r²SCAN+rVV10 predicts that Ni₆BSn₂ (Fm3̄m, #225) has a formation enthalpy of -0.21 eV/atom. HSE06 predicts that the (112̄0) surface of SnCaO₃ (R3̄, #148) (5.5 Å slab) has a computed E_gap of 3.87 eV. As measured, bulk SnCaO3 (R-3) has a band gap of 4.4 eV (powder, optical absorption).